At the evGW0@r2SCAN level, orthorhombic AgCNS (Pnnm) (+1% uniaxial strain along [001]) shows a theoretical band gap of 4.0 eV. In the lab, AgCNS (C2/c) shows a band gap of 3.4 eV (powder, nanostructure, diffuse reflectance).
According to HSE06, tetragonal Mg5CrNi2O8 (P4/mmm) has a theoretical band gap of 0.0 eV.
According to TM, monoclinic Sn2H2Cl4 (P21/c) (pressure: 0.5 GPa) has a theoretical band gap of 3.5 eV.
According to HSE06, orthorhombic Zr6MoCu (Pmmm) has a theoretical band gap of 0.0 eV.
According to PBEsol, monoclinic Mg4MnCd3S4Te4 (Cm) (under uniaxial strain of +4.5% in the [010] direction, other dimensions fixed) has a theoretical band gap of 1.1 eV.
According to AM05, hexagonal AlB2P3 (P63mc) (remark: doubtful: the gap is so narrow that the bands may be crossed or inverted) has a theoretical band gap of 0.1 eV.
According to PBEsol, tetragonal SrCaCd2O4 (I4/mmm) (in the SrCaCu2O4 lattice) has a theoretical band gap of 0.0 eV.
According to r2SCAN, monoclinic ordered Sc2Te0.5Se2.5 (C2) (+3.6% uniaxial strain parallel to [100]) has a theoretical band gap of 1.2 eV.
At the WC level, monoclinic NbMo2S4 (C2/m) shows a theoretical band gap of 0.0 eV.
At the HSEsol level, cubic InN (shear strain of +2.25% between the [110] and [001] directions) shows a theoretical band gap of 0.5 eV. Experiment gives unstrained InN (zincblende, F-43m) a band gap of 0.61 eV (direct).
According to HSE06+D3, C4H20Al4Cl2P2O6 (P-1) has a theoretical band gap of 3.2 eV.
According to HSE06, tetragonal Pb5S2SeTe2 (I4mm) (+1% (110) biaxial strain) has a theoretical band gap of 1.1 eV.
According to r2SCAN-L, tetragonal Zr3Au2In (P4/mmm) (under uniaxial strain of +2% in the [001] direction, other dimensions fixed) has a theoretical band gap of 0.0 eV.
According to PBEsol, Co2InAg3Au4 (Amm2) (remark: not the ground state) has a theoretical band gap of 0.0 eV.
According to HSE06, orthorhombic CoPtNiSi3 (Pmm2) (-1.2% uniaxial strain parallel to [100]) has a theoretical band gap of 0.0 eV.
According to HISS, C10H8Cl2F2N2Pt (P-1) (at 0.5 GPa) has a theoretical band gap of 4.3 eV.
At the rMGGAC level, triclinic NCl (P-1) shows a theoretical band gap of 3.5 eV.
According to MN15-L, Ga5N2P2As (Imm2) (+2% uniaxial strain along [010]) has a theoretical band gap of 1.1 eV.
At the TPSS level, monoclinic Mg2Cd5S5Se2 (Cm) shows a theoretical band gap of 1.4 eV.
According to HSE06, tetragonal Ta3Pb (I-42m) (-1.5% (110) biaxial strain) has a theoretical band gap of 0.0 eV. Measurements on unstrained Ta3Pb (Pm-3n) find a band gap of 0 eV (a metal, no gap).
At the r2SCAN level, orthorhombic YTi2Ge4 (Immm) shows a theoretical band gap of 0.0 eV.
According to PBEsol, CoRu5Sn6 (C2/m) (+1.2% biaxial strain in the (001) plane) has a theoretical band gap of 0.0 eV.
At the LDA level, thortveitite-type Mg2As2O7 (C2/m) shows a theoretical band gap of 3.4 eV.
According to HSE06, rhombohedral Sc5CuSe6S2 (R3m) (-1% (0001) biaxial strain) has a theoretical band gap of 1.9 eV.
At the PBEsol level, Ta2TiGe3C6 (P3m1) (on the lattice of Ta2TiSi3C6) shows a theoretical band gap of 0.0 eV.
According to PBEsol+D3(BJ), monoclinic C3H5AuFN (P21/m) has a theoretical band gap of 3.8 eV.
According to HSE06@PBE, anatase-type ZrO2 (I41/amd) has a theoretical band gap of 5.9 eV. As measured, ZrO2 (P21/c) has a band gap of 5.5 eV.
According to B3PW91, tetragonal K2TeBrCl5 (I4mm) (+2.4% uniaxial strain parallel to [100]) has a theoretical band gap of 3.4 eV.
At the PBEsol+DMFT level, NbNi6Ge6 (P6/mmm) shows a theoretical band gap of 0.0 eV.
At the PBEsol level, hexagonal ordered W0.5Mo0.5N (P-6m2) (in the NbMoN2 lattice) shows a theoretical band gap of 0.0 eV.
At the PBEsol+DMFT level, trigonal WV3S4Se2Te2 (P3m1) shows a theoretical band gap of 0.0 eV.
According to HSE06, hexagonal Ba6AlBiSb (P-6) has a theoretical band gap of 0.0 eV.